When CoSn (P6/mmm) is measured, the band gap is 0 eV (metallic, no gap). Calculations on CoSn in No. 63 with DFT-HSE06 yield a theoretical E_gap of 0.00 eV.
With r²SCAN+SOC, we obtain for Rh₈PdPt in No. 83 a mean density of states in a window of roughly ±0.2 eV centred on EF of 1.425 states/eV per atom.
Calculations on CsLiSeO₄ in No. 216 with v2-sregTM yield a theoretical E_gap of 4.42 eV.
With HISS, we obtain for PdNiGeSi in No. 26 a volume of 13.7 Å^3/atom.
With DFT-r2SCAN, we obtain for Y₂ZnGeN₄ in No. 82 (lattice fixed to that of Sc₂ZnGeN₄) (remark: without LO-TO splitting) a maximum zone-center phonon frequency (no LO-TO splitting) of 790 1/cm.
With DFT-PBEsol, we obtain for HfRu2Sb in P4/mmm a mean density of states in a window of roughly ±0.2 eV centred on EF of 0.382 states/eV per atom, an average electron speed at the Fermi level of 4.307 10⁵ m/s, an isotropic shear modulus μ (Hill approximation) of 86.53 GPa, a Young's modulus (Voigt–Reuss–Hill average) of 228.6 GPa, an elastic modulus C11 of 303.8 GPa and an elastic modulus C12 of 161.4 GPa.
Calculations on MgZrRh in No. 129 with DFT-HSE06 yield a volume of 18.1 Å^3/atom.
Calculations on LaYAl₂ in No. 38 (lattice fixed to that of LaYGa₂) with DFT-r2SCAN yield a bulk resistivity at room temperature of 86.5 micro-ohm cm.
Calculations on ordered GaTe₀.₅S₀.₅ in No. 186 (under 2 GPa) with HSE06+D3 yield a lowest ω_opt(Γ) (< 0 if imaginary) of 17.62 1/cm.
With r²SCAN+SOC, we obtain for Tl₂PdClBr₃ in No. 38 an electron band mass of 0.75 m_0.
Calculations on BiInSb₂S₆ in No. 44 with DFT-PBEsol yield a mean density of states in a window of roughly ±0.2 eV centred on EF of 0.401 states/eV per atom.
As measured, Cu2SiSe3 (β, monoclinic, Cc) has a density of 5.237 g/cm³ (X-ray density). With DFT-r2SCAN, we obtain for Cu₂SiSe₃ in No. 44 a lattice constant a of 3.890 Å, a cell length b of 11.55 Å, a lattice parameter c of 5.534 Å, a ρ_calc of 5.239 g cm⁻³, a mean nearest-neighbor separation of 2.327 Å and an average distance from Si to its 4 nearest neighbors of 2.343 Å.
Calculations on Sc₆In₃P₂N in No. 12 with DFT-PBEsol yield a formation energy from the elements of -1.05 eV per atom.
Calculations on vanadium diboride (VB₂) in No. 194 with SevenNet-l3i5 (machine-learned potential) (remark: without LO-TO splitting) yield a maximum zone-center phonon frequency (no LO-TO splitting) of 902 1/cm.
With DFT-PBEsol, we obtain for LaSc3 in P-6m2 a volume of 26.2 Å^3/atom.
Calculations on MgZnHf4In6 in C2/m with DFT (LDA) (remark: doubtful: it includes the strain energy of another functional's geometry) yield a mixing energy relative to MgHf₂In₃ and ZnHf₂In₃ in the Cmmm structure of 5.427 meV/atom.
With DFT-HSE06, we obtain for LaTi₂Si₂N in No. 139 a theoretical E_gap of 0.00 eV.
With PET-OMAD-S (machine-learned potential), we obtain for CsCdP in No. 187 an isotropic shear modulus μ (Hill approximation) of 17.60 GPa, a Young's modulus (Voigt–Reuss–Hill average) of 42.89 GPa, an elastic modulus C11 of 72.18 GPa, an elastic modulus C12 of 27.86 GPa, an elastic modulus C13 of 3.21 GPa and an elastic modulus C33 of 37.39 GPa.
With PET-MAD-S 1.6 (machine-learned potential), we obtain for CdAlF₆ in No. 148 an isotropic shear modulus μ (Hill approximation) of 19.53 GPa, a Young's modulus (Voigt–Reuss–Hill average) of 45.15 GPa, an elastic modulus C11 of 44.82 GPa, an elastic modulus C12 of -5.72 GPa, an elastic modulus C13 of 19.71 GPa and an elastic modulus C33 of 60.52 GPa.
Calculations on KOsF6 in R-3m with DFT-HSE06 (remark: doubtful: two programs disagree under PBEsol) yield a ⟨dNN⟩ (K site, 12-fold coordination) of 3.012 Å.
With DFT (LDA), we obtain for CoMoN2 in P63mc (remark: doubtful: it includes the strain energy of another functional's geometry) a formation energy from the elements of -0.46 eV per atom.
With MACE-MPA-0 (machine-learned potential), we obtain for Nb₅Ni in No. 65 a lowest ω_opt(Γ) (< 0 if imaginary) of 90.47 1/cm.
With DFT (LDA), we obtain for In4PAsSb2 in I-42m a volume of 29.8 Å^3/atom.
Calculations on LaNiCuGa in No. 160 (uniaxial strain ∥ [11̄00]: -1.5%) with MACE-MPA-0 (machine-learned potential) yield a volume of 19.0 Å^3/atom.